Calculated properties

[SevenNet-l3i5 (machine-learned potential)] silicon diselenide (space group P6_322): atomic volume = 35.2 Å³/atom [lab value: SiSe2 (Ibam): volume 28.25 Å³/atom (diffraction)]
[r2SCAN] CdHg4Zn3Te8 (space group P3m1): atomic volume = 32.8 Å³/atom
[LDA] vanadium monoselenide (space group P6_3/mmc), -0.8% biaxial strain in the (0001) plane (remark: not the ground state): atomic volume = 15.9 Å³/atom [lab value: unstrained VSe (P63/mmc): volume 16.59 Å³/atom (diffraction)]
[r2SCAN+rVV10+SOC] calcium silicofluoride (space group Fm-3m): atomic volume = 15.1 Å³/atom
[SevenNet-0 (machine-learned potential)] MgMnPt2 (space group Pmmm), at 4.5 GPa: atomic volume = 15.3 Å³/atom
[r2SCAN] Ru3Ni (space group P-6m2): atomic volume = 12.9 Å³/atom
[HISS+SOC] NiCuTe (space group F-43m), -2% biaxial strain in the (001) plane: atomic volume = 16.2 Å³/atom
[HSE12s] NiAs-type IrSn (space group P6_3/mmc): atomic volume = 19.1 Å³/atom [lab value: volume 19.05 Å³/atom (diffraction)]